crystal; space group; system; functional; remark; result; lab value
9M-BaIrO₃; -; point defect Sb_Ir (site 3 of 4), 1 in 6; r²SCAN; doubtful: the average over energy may be far from the value at the Fermi level itself, and can even change the other way; DOS spin polarization near E_F -23.25 %; -
ScCo2; P63/mmc; -; HSE; doubtful: it includes the strain energy of another functional's geometry; heat of formation -0.3 eV per atom; ScCo2 (Fd-3m): formation enthalpy = -97.5 kJ/mol (give or take 0.022, by direct synthesis calorimetry)
Ru₃Pt₂Ag(010) surface; Cm; 5.4 Å film; HSE; -; computed E_g 0.0 eV; -
RhPt₈; I4/mmm; point defect Pd_Pt (next to 11 Pt and 1 Rh), 1 in 24; r²SCAN; -; DOS within ~0.4 eV of E_F 1.542 states/eV per atom; -